DFT results

Within PBEsol, Ti4CrZn3Ga8 (P4/mmm, No. 123) (remark: the magnetic order is undecided) is found to have a largest atomic moment of 0.89 μB, a magnetisation of 0.00 T, a size of the spin polarisation at Fermi level of 0.00 % and a lead of parallel spins over the best other order of -1 meV per magnetic atom.

As measured, CuO (monoclinic, C2/c) has a formation enthalpy of -157.3 kJ/mol. Within HSE06, CuO (P42/m) is found to have an energy of formation of -0.64 eV per atom.

Pd5Ag2Si3 (Pm, No. 6) was studied in r2SCAN, where its calculated band gap equals 0.00 eV.

Measurements on Sb2Te2Se (R-3m) find a bulk modulus of 44 GPa (powder, high-pressure X-ray diffraction). Within r2SCAN+D4, tetradymite-type Sb2Te2Se (R-3m, No. 166) is found to have a bulk modulus of 28 GPa.

Within r2SCAN+U, AlVO3 (P-1, No. 2) is found to have a bulk modulus of 189 GPa.

UTi (Pmma, No. 51) was studied in PBEsol, where its volume equals 17.4 Å³ per atom.

Within r2SCAN, LaCoSn (P63/mmc, No. 194) is found to have a bulk modulus of 63 GPa.

Within r2SCAN, LiNbO3-type LiOsO3 (R3c, No. 161) is found to have a net moment of 0.00 μB per atom.

Within r2SCAN, Cr3Be3C (Fd-3m, No. 227) is found to have a largest atomic moment of 1.64 μB, a magnetisation of 0.00 T, a size of the spin polarisation at Fermi level of 0.00 % and a lead of parallel spins over the best other order of -64 meV per magnetic atom.

Lu2SnO4 (C2/c, No. 15) was studied in r2SCAN+rVV10, where its energy of formation equals -3.19 eV per atom.

ZrV2O6 (Pbcn) was studied in r2SCAN+U, where its largest atomic moment equals 0.78 μB, its magnetisation equals 0.25 T and its lead of parallel spins over the best other order equals 1 meV per magnetic atom.

KSr3AlTiRu2O12 (Fd-3m, No. 227) was studied in r2SCAN, where its bulk modulus equals 184 GPa.